Calculated properties

Calculations on SrCa2PbTe4 in P2/m with PBEsol yield a V/N of 33.2 A^3/atom.

With optB88-vdW, we obtain for Hf<sub>3</sub>Ge<sub>2</sub> in P4/mbm a V/N of 19.0 A^3/atom.

With PET-OMat-S (machine-learned potential), we obtain for NaLaCu<sub>2</sub>I<sub>6</sub> in R-3 a V/N of 39.7 A^3/atom.

Calculations on MoIr<sub>5</sub>Si<sub>4</sub> in P4/mmm with HSE06 yield a V/N of 13.3 A^3/atom.

With MACE-MPA-0 (machine-learned potential), we obtain for Ti<sub>5</sub>In<sub>4</sub>Ga in P4/mmm a V/N of 18.4 A^3/atom.

With PET-OMat-S (machine-learned potential), we obtain for Ta<sub>5</sub>Mn<sub>4</sub>Ni in P4/mmm (at p = 8 GPa) a V/N of 13.9 A^3/atom.

With r2SCAN, we obtain for WMoSi<sub>3</sub>C<sub>5</sub> in R3m (biaxially strained by -4.5% in the (0001) plane) a V/N of 10.6 A^3/atom.

Calculations on Sn<sub>2</sub>BiSbSe<sub>5</sub> in Cmc2<sub>1</sub> with r2SCAN-L yield a V/N of 30.5 A^3/atom.

Calculations on Ba3SiS4O in R3m (at 0.5 GPa) with HSE06 yield a V/N of 27.7 A^3/atom.

Calculations on Ba4Pt in Pm-3m (-0.75% biaxial strain in the (001) plane) with HISS yield a V/N of 52.7 A^3/atom.

Calculations on akimotoite (MgSiO3) in R-3 with rigid-ion Morse (force field) yield a V/N of 9.3 A^3/atom. Experiment gives MgSiO3 (R-3) a volume of 8.75 Å³/atom (diffraction).

With PBEsol, we obtain for Lu<sub>5</sub>FeAg<sub>4</sub> in P4/mmm a V/N of 20.5 A^3/atom.

Calculations on NaP<sub>3</sub>O<sub>4</sub>Br<sub>2</sub> in Amm2 with HSE06 yield a V/N of 14.9 A^3/atom.

With SevenNet-l3i5 (machine-learned potential), we obtain for Fe6CoNi3 in P4mm a V/N of 11.4 A^3/atom.

With EAM (force field), we obtain for Zr<sub>5</sub>Ti<sub>3</sub>Co<sub>2</sub>Ag<sub>6</sub> in I4mm (at p = 2.5 GPa) a V/N of 17.9 A^3/atom.

With r2SCAN, we obtain for CdZn<sub>2</sub>O<sub>3</sub> in P3m1 a V/N of 13.3 A^3/atom.

With OFR2, we obtain for L12 Pt<sub>3</sub>Ag in Pm-3m a V/N of 15.4 A^3/atom. Measurements on it find a volume of 14.83 Å³/atom (diffraction).

Calculations on HfSn<sub>4</sub>S<sub>4</sub>Se<sub>6</sub> in P3m1 (biaxially strained by -1% in the (0001) plane) with LDA yield a V/N of 22.9 A^3/atom.

With HSE06, we obtain for Sc<sub>4</sub>AgNi<sub>2</sub>Cd in R-3m a V/N of 18.4 A^3/atom.

With LDA, we obtain for Mg<sub>2</sub>SnCdSe<sub>4</sub> in C2/m a V/N of 22.1 A^3/atom.

Calculations on InGaSbAs in Pmm2 with r2SCAN yield a V/N of 28.6 A^3/atom.

With MS-B86bl, we obtain for Fe3Al in Fm-3m (+1.5% uniaxial strain along [110]) (remark: doubtful: the cells may differ in a second way, such as a distortion that only some of them made, so their differences needn't come from the stated change) a V/N of 11.8 A^3/atom.

Calculations on PbCd<sub>4</sub>S<sub>3</sub>Te<sub>2</sub> in I4/mmm with r2SCAN yield a V/N of 25.0 A^3/atom.

Calculations on Ba2IrPtSe6 in Fm-3m with LAK yield a V/N of 26.9 A^3/atom.